First-principles data

[DFT (PBEsol)] As1 In3 N1 P1 (space group Imm2): lattice constant a = 4.010 Å, lattice constant b = 4.014 Å, lattice constant c = 16.74 Å, density = 5.724 g/cm³, mean distance to the nearest neighbour = 2.398 Å, shortest distance between two atoms = 2.260 Å
[HSE06 hybrid DFT] alpha-SnS: calculated smallest direct gap = 1.605 eV [observed: smallest direct gap 1.3 eV (orthorhombic, bulk)]
[DFT (PBEsol)] pyrite FeS2: lattice constant a = 5.341 Å [observed: a = 5.42 Å (C2 (pyrite type), diffraction)]
[revTPSS] As1 In2 Pt8 (space group P4/mmm), Ag dopant on a Pt site (site 3 of 3), x_Ag = 6.25%: density of states within about 0.4 eV of the Fermi level = 0.364 states/eV per atom
[TPSS] ordered Sn0.5Si0.5O2 (space group Pmn2_1), (100) face, 5.9-Å-thick slab (remark: doubtful: it includes the strain energy of another functional's geometry): surface energy = 0.78 J/m²
[MACE-MPA-0+D3(BJ) (machine-learned potential)] Sb2 Se1 Te2 (space group P1), neutral Te monovacancy (site 2 of 4), supercell size: 30 atoms, reference: pure elements: defect formation energy = 1.50 eV
[PBE0@PBE] Al1 Se1 (space group C2/m), two-dimensional (2D) nanosheet, 1L: calculated band gap = 3.01 eV
[PET-OMat-S (machine-learned potential)] Al1 Bi1 W1 (space group I4mm): volume = 19.0 Å³ per atom
[DFT-LDA] Al2 B1 In2 P5 (space group Cm), (010) face, 3.8-Å-thick slab: calculated band gap = 1.77 eV
[DFT-LDA] hexagonal FeTe (space group P63/mmc), (10-10) surface, 3.6 Å film: work function = 4.69 eV [observed: FeTe (P4/nmm): work function 4.43 eV (film, 10 layers, (001) face, UPS)]
[DFT-LDA] AlVTe4 (space group P2/m) (remark: doubtful: it includes the strain energy of another functional's geometry): energy of formation = -0.25 eV per atom
[DFT (PBEsol)] Ir1 Te2 (space group C2/m), (010) face, 4.0-Å-thick slab: work function = 4.42 eV [observed: Ir1 Te2 (P-3m1): work function 5.3 eV (single crystal, (001) face, 298 K, photoemission secondary-electron edge)]
[DFT (PBE)] ordered Hg0.5Zn0.5S0.5Se0.5 (space group R3m), neutral Hg monovacancy, supercell size: 28 atoms, reference: pure elements (remark: doubtful: it includes the strain energy of another functional's geometry): defect formation energy = 0.70 eV
[HSE06@PBE] NaS2 (space group I-42d): calculated widest gap near the Fermi level = 3.031 eV, calculated gap between filled and empty levels = 3.031 eV
[PBE+D3(BJ)] ordered W0.5Mo0.5SSe (space group P3m1), neutral S monovacancy (site 4 of 4), 36-site supercell: calculated gap between filled and empty levels = 0.175 eV
[LAK] Na2 P1 S3 (space group C2/m), (110) face, 11.1-Å-thick slab: electron affinity = 1.83 eV
[SevenNet-0 (machine-learned potential)] Ag2 F3 N3 Nb2 (space group C2): volume = 13.5 Å³ per atom
[DFT (PBEsol)] NaLiSb2Se4 (space group Cm), (010) surface, 11.5 Å film: mean distance to the nearest neighbour = 2.619 Å, distance between the film's outermost nuclei = 9.109 Å, shortest distance between two atoms = 2.498 Å
[DFT (PBEsol)] Bi2 Te3, neutral Te monovacancy (3-fold site) in a sheet, 35-site supercell: ionization potential = 4.92 eV
[PET-OMAD-S (machine-learned potential)] ordered Zr0.25Ti0.75O2 (space group I-42m) (remark: doubtful: the cell and its end members may not have kept one structure): energy of mixing from ZrO2 and TiO2 in the P42/nmc structure = -4.053 meV/atom
[DFT (PBE)] Br2 Cl6 Li6 V1 (space group Fm-3m): net moment = 0.20 μB per atom
[DFT-LDA] rhombohedral KNbO3, Ir dopant on a Nb site, 1/9 substitution: net spin moment of the cell = 2 μB, largest spin moment on one atom = 0.940 μB
[PBE+D3(BJ)] Pt3 Se5 Te1 (space group P3m1): energy of formation = -0.37 eV per atom
[LAK] C1 Si3 (space group R-3) (remark: doubtful): density of states within about 0.4 eV of the Fermi level = 0.114 states/eV per atom
[DFT (PBEsol)] ordered AlP0.5As0.5 (space group P3m1), (11-20) face, 9.8-Å-thick slab (remark: doubtful: it includes the strain energy of another functional's geometry): surface energy = 0.80 J/m²
[HSE06 hybrid DFT] Be3 S2 Te2 Zn1 (space group R3m), (11-20) face, 7.7-Å-thick slab: electron affinity = 3.01 eV
[DFT (PBE)] Hf2CSn MAX phase, Pb dopant on a Sn site, x_Pb = 25%: density of states within about 0.4 eV of the Fermi level = 0.368 states/eV per atom
[DFT (PBE)] Co3 Ge1 Ir1 Si3 (space group R3), Au dopant on an Ir site, 1/4 substitution (remark: doubtful: it includes the strain energy of another functional's geometry): substitution energy = 2.38 eV
[DFT-LDA] baddeleyite-type TaNO, (001) face, 5.1-Å-thick slab: ionization potential = 7.17 eV
[DFT (PBEsol)] Cs2 O3 Pb1 (space group Cmc2_1), Sb dopant on a Pb site, 1/6 substitution (remark: doubtful): net spin moment of the cell = 0.421 μB, largest spin moment on one atom = 0.045 μB
[PET-MAD-S 1.6 (machine-learned potential)] rock-salt HfN, S dopant on a N site, 1/16 substitution: substitution energy = 2.56 eV
[DFT (PBEsol)] PtNiSi2 (space group Pmc21), (010) surface, 5.9 Å film (remark: doubtful: it includes the strain energy of another functional's geometry): surface energy = 2.43 J/m²